Computed values

We ran r2SCAN meta-GGA on monoclinic Li$_7$N$_2$F [Cm] and found that its net magnetic moment is 0.0 μB per atom.

We ran r2SCAN meta-GGA on trigonal Re$_3$OsN [P$\bar{3}$m1] and found that its bulk modulus is 416 GPa.

We ran DFT (PBE) on rhombohedral NaVN$_2$ [R$\bar{3}$m] and found that its volume is 10 Å³ per atom.

In the lab, HfTiO4 (orthorhombic alpha-PbO2 type, disordered, Pbcn) shows a formation enthalpy of -2034 kJ/mol (powder, 298 K, oxide-melt solution calorimetry with tabulated oxide enthalpies). When monoclinic hafnium titanate (HfTiO$_4$) [P2$_1$] is calculated with r2SCAN meta-GGA, the formation energy is -3.5 eV per atom.

When orthorhombic EuGaO$_3$ [Pnma] is calculated with r2SCAN meta-GGA, the volume is 11 Å³ per atom.

When orthorhombic Hf$_2$PdCu [Amm2] is calculated with DFT (PBE), the formation energy is -0.4 eV per atom.

In the lab, AgSbO3 (Fd-3m) shows a volume of 13.44 Å³/atom (298 K, diffraction). We ran DFT (PBE) on cubic silver metaantimonate (AgSbO$_3$) [Fd$\bar{3}$m] and found that its volume is 14 Å³ per atom.

We ran DFT (PBE) on fluorite-type manganese difluoride and found that its net magnetic moment is 0.0 μB per atom.

When orthorhombic Sr$_2$Pb$_2$CuFeO$_6$ [Pnc2] is calculated with r²SCAN+U, the spin polarisation of a current along its best direction is 0.0 %, the largest altermagnetic splitting is 0.00 eV, the mean altermagnetic splitting is 0.000 eV and the lead of the best altermagnetic order over the best other is -2.2 meV per magnetic atom.

We ran PBE force theorem, Monte Carlo on orthorhombic Zr$_2$FeAl$_3$ [Pmna] (transition: Néel) and found that its Néel temperature by the force theorem is 179 K.

We ran DFT (PBE) on tetragonal BaZn$_2$Ge$_4$ [I4/mmm] and found that its net magnetic moment is 0.0 μB per atom.

When tetragonal Sr$_6$Ni$_2$O$_9$ [I4/m] is calculated with r2SCAN meta-GGA, the largest atomic moment is 1.81 μB, the magnetisation is 0.00 T and the lead of parallel spins over the best other order is -6 meV per magnetic atom.

When hexagonal NaSnN [P6$_3$mc] is calculated with r2SCAN meta-GGA, the theoretical least direct gap is 1.74 eV.

We ran r²SCAN+U on orthorhombic LiMgFeF$_6$ [Cmm2] and found that its largest atomic moment is 4.09 μB, its magnetisation is 0.00 T and its lead of parallel spins over the best other order is -3 meV per magnetic atom.

We ran PBEsol+DMFT at 600 K with a fixed double counting, paramagnetic on tetragonal ReCo$_2$Pd$_2$ [I4/mmm] (double counting: fixed, kelvin: 600) and found that its paramagnet's gap by DMFT is 0.0 eV, its mass enhancement by DMFT is 1.8, its electronic heat capacity coefficient γ by DMFT, per formula unit is 24.8 mJ/(mol K²), its paramagnet's largest lasting local moment along one axis by DMFT is 0.7 μB and its largest instantaneous local moment along one axis by DMFT is 1.61 μB.

When KPd4F4 [Cmmm] is calculated with HSE06 hybrid DFT, the theoretical band gap is 0.0 eV.

We ran r2SCAN meta-GGA on hexagonal ScCu$_4$Au [P6$_3$mc] and found that its density is 10.00 g/cm³, its energy above competing phases is -23 meV/atom, its cohesive energy is 4.16 eV/atom and its states at Fermi level is 0.46 per eV per atom.

Experimentally, MnO(OH) (monoclinic, P21/c) has a formation enthalpy of -577 kJ/mol (298 K). When MnO(OH) [Pmn21] is calculated with r²SCAN+U+rVV10, the formation energy is -1.7 eV per atom.

We ran HSE06 hybrid DFT on rhombohedral MgCrN$_2$ [R$\bar{3}$m] and found that its theoretical band gap is 0.0 eV.

When CuCoF6 [P312] is calculated with HSE06 hybrid DFT, the largest atomic moment is 3.16 μB and the magnetisation is 0.27 T.

We ran r²SCAN+rVV10 on monoclinic In$_2$HfCl$_6$ [P2$_1$/c] and found that its bulk modulus is 18 GPa.

We ran a fit to the RPA's screening (on r²SCAN's bands) on orthorhombic rubidium lead tribromide (RbPbBr$_3$) [Cmcm] and found that its inverse range of the screening is 1.14 Å⁻¹.

Experimentally, TlF (NaCl type, Fm-3m) has a formation enthalpy of -326 kJ/mol. When cubic thallous fluoride (TlF) [Fm$\bar{3}$m] (spin-paired calculation) is calculated with r²SCAN+U, the formation energy is -1.8 eV per atom.

When LiSr2ReN4 [P21/m] is calculated with HSE06 hybrid DFT, the theoretical band gap is 2.9 eV.

We ran G0W0 from r²SCAN (with r²SCAN's spin-orbit coupling added) on β-lead difluoride and found that its theoretical least direct gap by G0W0 with spin-orbit coupling is 6.87 eV and its theoretical excess of the least direct gap over the band gap by G0W0 with spin-orbit coupling is 0.15 eV.

When monoclinic Na$_4$TlCl$_5$ [C2/m] is calculated with r²SCAN+rVV10, the net magnetic moment is 0.0 μB per atom.

We ran r²SCANh on trigonal Ba$_2$PdH$_4$ [P3m1] and found that its formation energy is -0.5 eV per atom.

We ran r2SCAN meta-GGA on cubic Mg$_8$PdPb$_4$ [Pm$\bar{3}$m] and found that its net magnetic moment is 0.0 μB per atom.

We ran r2SCAN meta-GGA on tetragonal caesium tantalate (CsTaO$_3$) [P4mm] and found that its volume is 18 Å³ per atom.

When Rh2CuPb [Fm-3m] is calculated with r2SCAN meta-GGA, the net magnetic moment is 0.0 μB per atom.

When RbBiSe2 [R-3m] is calculated with r²SCAN+rVV10, the energy to give off solid Se is 1.05 eV per Se atom and the mass that the first step gives off as Se is 17.5 %.

When Cs2AgCuTe4 [I-4m2] is calculated with r2SCAN meta-GGA, the density is 5.59 g/cm³, the energy above competing phases is 56 meV/atom, the cohesive energy is 2.73 eV/atom and the states at Fermi level is 0.44 per eV per atom.